With GGA-PBEsol, we obtain for a two-dimensional crystal of GaInSe2 (+0.75% biaxial strain in its plane) (remark: doubtful) an EA of 4.49 eV. With MACE-MPA-0 (machine-learned potential), we obtain for Sr2TiNbO6 [P4/mmm] an elastic stiffness coefficient c44 of 76.33 GPa, a νH of 0.278, a polycrystalline P-wave velocity of 7.461 km s⁻¹, a transverse acoustic velocity vT in polycrystalline form of 4.138 km s⁻¹ and a θD from elastic constants of 583.8 K. Calculations on HgCd2SeTe2 [I-4m2] with MACE-MPA-0 (machine-learned potential) (remark: without LO-TO splitting) yield a highest phonon wavenumber at q = 0 (without LO–TO splitting) of 156 cm⁻¹. With GGA-PBEsol, we obtain for NiMoHf [Imma] (-1% biaxial strain in the (001) plane) a maximum first-shell Mo–neighbour separation r_max of 2.574 Å and a strain perpendicular to the (001) plane of 1.143 %. Calculations on scheelite-type thorium germanate with r²SCAN yield a lowest zone-centre optic mode frequency (negative when imaginary) of 111.9 cm⁻¹, an orientationally averaged electronic relative permittivity εr,∞ of 4.111, a long-wavelength refractive index n∞ averaged over polarisation directions of 2.028 and a signed birefringence (nε − nω) of 0.000. In the lab, ThGeO4 (I41/amd) shows a refractive index of 1.954 (at 589 nm, along c, polarizing microscope). With r²SCAN, we obtain for SnGeTe2 [C2/m] (-0.75% biaxial strain in the (100) plane) (remark: doubtful: the gap is so narrow that the bands may be crossed or inverted) a computed Eg (direct) of 0.207 eV. With r²SCAN, we obtain for TaNb2VO8 [Pm] (remark: doubtful: it includes the strain energy of another functional's geometry) a ΔHf of -2.86 eV/atom. Calculations on AlSc5N6 [C2/m] (+0.75% uniaxial strain along [100]) with r²SCAN yield a volume of 11.0 Å³/atom. Calculations on L12 PdCu3 [Pm-3m] (started as Pm-3m) with GGA-PBEsol yield an electronic density of states near the Fermi level (within about 0.2 eV) of 0.387 states/eV per atom. Calculations on SnSi5C6 [P31m] with WC yield an electron band mass of 0.39 m0. With PET-OMat-S (machine-learned potential), we obtain for magnesium indium oxide [Fd-3m] (on the lattice of CdIn2O4) a lowest zone-centre optic mode frequency (negative when imaginary) of 83.05 cm⁻¹. With GGA-PBE, we obtain for Sc4BN5 [R-3m] a ΔHf of -1.18 eV/atom. With r²SCAN, we obtain for Al2LuYO6 [P-3m1] an electron band mass of 0.41 m0. With r²SCAN, we obtain for W2TeO9 [Imma] (Imma order with 67% unlike pairs) (remark: doubtful) a mh* (harmonic average over directions) of 1.788 m0. With GGA-PBEsol, we obtain for SnSiGe2 [R3m] a relative energy taking the P3m1 atomic ordering with 33% unlike-species pairs as zero of 0.316 meV atom⁻¹. Calculations on bcc iron with rSCAN yield a net magnetic moment μ of 2.63 μ_B/atom. As measured, Fe (Im-3m) has a saturation moment per atom of 2.22 μB (magnetization).